Simulation summary

With PET-OMAD-S (machine-learned potential), we obtain for Al3NPAs in #156 (remark: without LO-TO splitting) an ω_max(Γ) of 673 1/cm.
Calculations on BaSr3Au4Sb4 in #12 with PET-OMat-S (machine-learned potential) (remark: without LO-TO splitting) yield an ω_max(Γ) of 151 1/cm.
With r2SCAN, we obtain for In2Al5Sb4As3 in R3m (at 1 GPa) (remark: without LO-TO splitting) an ω_max(Γ) of 375 1/cm.
With PBEsol, we obtain for ScAuS2 in #160 (remark: without LO-TO splitting) an ω_max(Γ) of 393 1/cm.
With r2SCAN, we obtain for Fe8Co2InSn in I4/mmm (remark: without LO-TO splitting) an ω_max(Γ) of 280 1/cm.
Calculations on Ba4SiGeS4Se4 in Pm (+1.5% uniaxial strain along [010]) with PBEsol (remark: without LO-TO splitting) yield an ω_max(Γ) of 508 1/cm.
Calculations on K3In2Br5 in #139 (sheared by +3.38% between the [110] and [001] axes) with CAM-B3LYP (remark: without LO-TO splitting) yield an ω_max(Γ) of 135 1/cm.
With MACE-MPA-0 (machine-learned potential), we obtain for SrCaS2O8 in P-3m1 (remark: without LO-TO splitting) an ω_max(Γ) of 1119 1/cm.
With LDA, we obtain for YAgOSe in #166 (remark: without LO-TO splitting) an ω_max(Γ) of 487 1/cm.
With vdW-DF3-opt1, we obtain for L10 TaIr (remark: without LO-TO splitting) an ω_max(Γ) of 177 1/cm.
Calculations on Ca2CdIBr5 in Cm (+1.2% uniaxial strain along [010]) with rVV10 (remark: without LO-TO splitting) yield an ω_max(Γ) of 226 1/cm.
Calculations on CdY2ScN in P4/mmm with PET-OMAD-S (machine-learned potential) (remark: without LO-TO splitting) yield an ω_max(Γ) of 417 1/cm.
Calculations on LiTlS in #129 with vdW-DF2 (remark: without LO-TO splitting) yield an ω_max(Γ) of 380 1/cm.
With r2SCAN, we obtain for LaCO in #12 (remark: without LO-TO splitting) an ω_max(Γ) of 1922 1/cm.
Calculations on InGaS3 in #36 (under biaxial strain of -0.75% in the (010) plane) with rVV10 (remark: without LO-TO splitting) yield an ω_max(Γ) of 366 1/cm.
With r2SCAN, we obtain for ordered Cs0.5Rb0.5S in #44 (remark: without LO-TO splitting) an ω_max(Γ) of 481 1/cm.
With MACE-MPA-0 (machine-learned potential), we obtain for GaSnSb in P-3m1 (+3% uniaxial strain along [1-100]) (remark: without LO-TO splitting) an ω_max(Γ) of 203 1/cm.
Calculations on SrZnGa4 in P6/mmm with HISS (remark: without LO-TO splitting) yield an ω_max(Γ) of 187 1/cm.
Calculations on CS14 in #166 with BEEF-vdW (remark: without LO-TO splitting) yield an ω_max(Γ) of 1519 1/cm.
With PBEsol, we obtain for Al6As5Sb in #156 (under biaxial strain of -1.5% in the (0001) plane) (remark: without LO-TO splitting) an ω_max(Γ) of 389 1/cm.
With PBEsol, we obtain for BeCd3TeS3 in #160 (using the BeHg3TeS3 cell parameters) (remark: without LO-TO splitting) an ω_max(Γ) of 453 1/cm.
Calculations on KCaIrH6 in F-43m with HSE06 (remark: without LO-TO splitting) yield an ω_max(Γ) of 2059 1/cm.
With r2SCAN, we obtain for Be2Zn3S2Te3 in #160 (remark: without LO-TO splitting) an ω_max(Γ) of 511 1/cm.
With MACE-MPA-0 (machine-learned potential), we obtain for AgAuIn2 in #123 (under 10 GPa pressure) (remark: without LO-TO splitting) an ω_max(Γ) of 176 1/cm.
Experiment gives Ga2S3 (Cc) a highest zone-centre phonon of 407 cm⁻¹ (powder, Raman scattering). Calculations on digallium trisulfide in #12 with rVV10 (remark: without LO-TO splitting) yield an ω_max(Γ) of 384 1/cm.
With GFN1-xTB (tight binding), we obtain for InAl4BAs6 in #156 (remark: without LO-TO splitting) an ω_max(Γ) of 604 1/cm.
With EAM (force field), we obtain for WNi3 in #223 (remark: without LO-TO splitting) an ω_max(Γ) of 359 1/cm.
With PBEsol, we obtain for B2 iron monoaluminide (remark: without LO-TO splitting) an ω_max(Γ) of 358 1/cm.
Experimentally, unstrained CoSi (B20 cubic, P213) has a highest zone-centre phonon of 423.4 cm⁻¹ (single crystal, 40 K, inelastic neutron scattering). Calculations on FeSi-type cobalt monosilicide (+3% axial strain in the [111] direction) with MACE-MPA-0 (machine-learned potential) (remark: without LO-TO splitting) yield an ω_max(Γ) of 407 1/cm.
Calculations on ZrAl3-type Pd3In (+2% strain along [001], no Poisson relaxation) with HSE06 (remark: without LO-TO splitting) yield an ω_max(Γ) of 189 1/cm.
With MACE-MPA-0 (machine-learned potential), we obtain for CoNi3Pd2 in P3m1 (remark: without LO-TO splitting) an ω_max(Γ) of 258 1/cm.
Experiment gives CaMgC2O6 (R-3) a highest zone-centre phonon of 1441 cm⁻¹ (295 K, Raman). With r2SCAN, we obtain for dolomite (CaMgC2O6) (remark: without LO-TO splitting) an ω_max(Γ) of 1453 1/cm.